Q: What does LDA give for ordered Mg$_{0.6}$Zn$_{0.4}$O (I4/mmm) (shear strain of +3.6% between the [001] and [100] directions)?
A: The E$_{strain}$ is 4.683 meV/atom and the tangential stress is 4.519 GPa.

Task: estimate the MACE-MPA-0 (machine-learned potential) result for Sc$_2$ZrGaC (P4/mmm) (remark: without LO-TO splitting).
Answer: ω$_{max}$(Γ) 431 cm⁻¹

Q: What does MACE-MPA-0 (machine-learned potential) give for KRhSe$_2$ (P-3m1)?
A: The volume per atom is 24.2 Å³/atom.

Q: What does BEEF-vdW give for NaMgSb (F-43m)?
A: The formation enthalpy is -0.43 eV per atom.

Q: What does r2SCAN+SOC give for Sr4Zn (I4/m)?
A: The near-Fermi-level density of states (DOS, window half-width ≈ 0.2 eV) is 1.065 states/eV per atom.

Task: estimate the TM result for CrRu$_2$Ga (Fm-3m).
Answer: net spin moment 0.30 μ_B/atom

Task: estimate the PET-OMAD-S (machine-learned potential) result for HgSnBiAs (I2$_1$2$_1$2$_1$).
Answer: formation enthalpy 0.09 eV per atom

Task: estimate the LDA result for CsVS$_2$ (C2/c) (remark: doubtful: it includes the strain energy of another functional's geometry).
Answer: formation enthalpy -1.26 eV per atom

Q: What does r2SCAN give for lead sesquioxide (P2$_1$/c) (at 16 GPa)?
A: The cell parameter a is 7.256 Å, the cell length b is 5.477 Å, the unit cell dimension c is 7.522 Å, the calculated density is 11.19 g/cc, the mean nearest-neighbour (NN) spacing is 2.131 Å and the minimum distance from Pb to its nearest neighbors is 2.062 Å.
As measured, Pb2O3 (monoclinic, P21/c) at ambient pressure has a density of 10.05 g/cm³.

Q: What does PBEsol give for LiCaP (P6$_3$/mmc)?
A: The lowest Γ-point phonon frequency excluding acoustic modes (imaginary reported as negative) is 90.32 cm⁻¹.

Q: What does r2SCAN+SOC give for Ti$_3$N (R-3c)?
A: The formation enthalpy is -1.08 eV per atom.

Q: What does PBEsol give for Mg$_3$TiPd$_4$ (P4/mmm) (remark: doubtful)?
A: The near-Fermi-level density of states (DOS, window half-width ≈ 0.2 eV) is 0.594 states/eV per atom.

Q: What does r2SCAN+SOC give for V2Ni2PtPd (Pmm2)?
A: The volume per atom is 12.7 Å³/atom.

Q: What does GW (G0W0@PBEsol) give for CdZn$_2$Se$_3$ (Cc)?
A: The theoretical bandgap energy is 1.71 eV.

Task: estimate the PBEsol+SOC result for ordered Si$_{0.5}$Ge$_{0.5}$ (Pmma) (at 1 GPa).
Answer: theoretical direct band gap 0.426 eV

Q: What does WC give for Pb2AlTaO6 (Fm-3m) (-1% biaxial strain in the (001) plane)?
A: The volume per atom is 12.0 Å³/atom.

Task: estimate the r2SCAN+SOC result for Sn$_3$PbSi (R3m) (remark: doubtful: it includes the strain energy of another functional's geometry).
Answer: formation enthalpy 0.18 eV per atom

Q: What does PBEsol give for Ca$_2$LaBiO$_6$ (R-3) (remark: without LO-TO splitting)?
A: The ω$_{max}$(Γ) is 604 cm⁻¹.

Task: estimate the r2SCAN+SOC result for Cd$_4$Hg$_2$STe$_5$ (P3m1) (biaxial ε$_∥$ = -2%, (0001) plane) (remark: doubtful: so small a gap may close between the k-points).
Answer: theoretical bandgap energy 0.02 eV

Task: estimate the SevenNet-0 (machine-learned potential) result for Cu$_2$InScSe$_3$S (P1).
Answer: volume per atom 24.3 Å³/atom

Task: estimate the AM05 result for W$_3$NbSi$_8$ (P4/mmm).
Answer: near-Fermi-level density of states (DOS, window half-width ≈ 0.4 eV) 0.195 states/eV per atom

Task: estimate the CHGNet 0.3.0 (machine-learned potential) result for fluorite-type cobalt disilicide (Fm-3m) (biaxial ε$_∥$ = +2%, (110) plane).
Answer: volume per atom 13.0 Å³/atom
When unstrained CoSi2 (Fm-3m) is measured, the volume is 12.87 Å³/atom (diffraction).

Task: estimate the HSE06 result for Zn3CdSe4 (Amm2).
Answer: maximum phonon frequency at Γ (simulation cell) 221.6 cm⁻¹ and ΔE$_{mix}$ vs. P42/mnm CdSe and P42/mnm ZnSe 13.62 meV/atom

Task: estimate the r2SCAN result for Na$_2$Cd$_2$SSe$_2$ (C2/m).
Answer: calculated density 4.082 g/cc, mean nearest-neighbour (NN) spacing 2.656 Å, cell parameter a 13.80 Å, cell length b 4.199 Å, unit cell dimension c 7.155 Å and ∠(a, c) of the conventional cell 115.3 deg